Computed values

| Compound | Space group | Case | Method | Theoretical electronic band gap [eV] | experiment |
|---|---|---|---|---|---|
| CsZnP | P6̄m2, No. 187 | - | r2SCAN0+SOC | 2.29 | - |
| Ga₂Ge₂O₇ | C2/c, No. 15 | - | HSE06 hybrid DFT | 4.76 | - |
| AgBiSb₂Te₄ | Cmmm, No. 65 | - | DFT (PBEsol) | 0.00 | - |
| 1T'-TaTe₂ | C2/m, No. 12 | at 3 GPa | DFT-LDA | 0.00 | TaTe2 (C2/m) at ambient pressure: band gap 0 eV (metallic, no gap) |
| Al₅N₃O₃ | Pmm2, No. 25 | - | HLE16 | 4.39 | - |
| PbGe₃Te₄ | Pm, No. 6 | - | HSE06 hybrid DFT | 0.80 | - |
| LiIn₅S₄Se₄ | P4̄2m, No. 111 | - | HSE06 hybrid DFT | 2.12 | - |
| tetragonal CHN | I4mm, No. 107 | at 1 GPa | PBE0 | 9.11 | - |
| Y₂ZnPtO₆ | C2/m, No. 12 | - | r2SCANh | 3.20 | - |
| Sc₄Ag₂TlAl | R3̄m, No. 166 | - | r2SCAN+rVV10 | 0.00 | - |
| wurtzite CdS | - | - | sX-LDA | 1.76 | band gap 2.42 eV (bulk) |
| PuTl₃ | Pm3̄m, No. 221 | (111) plane strained biaxially by +4.5%, remaining dimensions unchanged | TM | 0.00 | - |